Calculated properties

compound  space group  system  method  remark  volume [Å³/atom]  observed
Ru2PtNiSi4  Pm  -  DFT-PBE  -  13.7  -
La2MoO6  I-42m  -  PET-OMAD-S (machine-learned potential)  -  16.9  volume 14.85 Å³/atom (diffraction)
ScGa2AlO6  R3  -  DFT-r2SCAN  -  9.8  -
Y2Al3N5  R-3m  -  PET-OMat-S+D3(BJ) (machine-learned potential)  -  10.6  -
wurtzite gallium phosphide  -  -2.4% uniaxial strain along [0001]  BLYP+D3  -  21.1  unstrained GaP (F-43m): volume 20.24 Å³/atom (diffraction)
ordered Hg0.5Zn0.5Se  R3m  +2.4% biaxial strain in the (11-20) plane  DFT (LDA)  -  25.4  -
ordered Sc0.5In0.5N  C2/m  -  PET-MAD-S 1.6 (machine-learned potential)  -  11.9  -
ordered Mg0.25Cd0.5Zn0.25S  Pm  +2.4% biaxial strain in the (001) plane  DFT (LDA)  -  22.4  -
In3Ga2AlP6  Cm  +2% uniaxial strain along [100]  DFT-PBEsol  -  23.0  -
GaPSe4  I-4  -1.2% biaxial strain in the (001) plane  revPBE+D3(BJ)  doubtful: it relaxed to a cell whose proportions differ from the given one's by over 8%  24.0  -
ZrScInC  P-6m2  -  DFT-r2SCAN  -  18.5  -
CuInGeSe4  I-4  -2% biaxial strain in the (001) plane  DFT-PBEsol  -  24.4  -
LuIn2Ge  P4/mmm  -  DFT-PBE  -  22.7  -
Mn2NiAuPb2  R3m  -  DFT-PBE  -  20.8  -
cubic boron arsenide  F-43m  at 3 GPa  MS2  -  13.4  BAs (F-43m) at ambient pressure: volume 13.63 Å³/atom (diffraction)
NiCu2O4  I41/a  -  DFT-PBEsol  -  9.5  -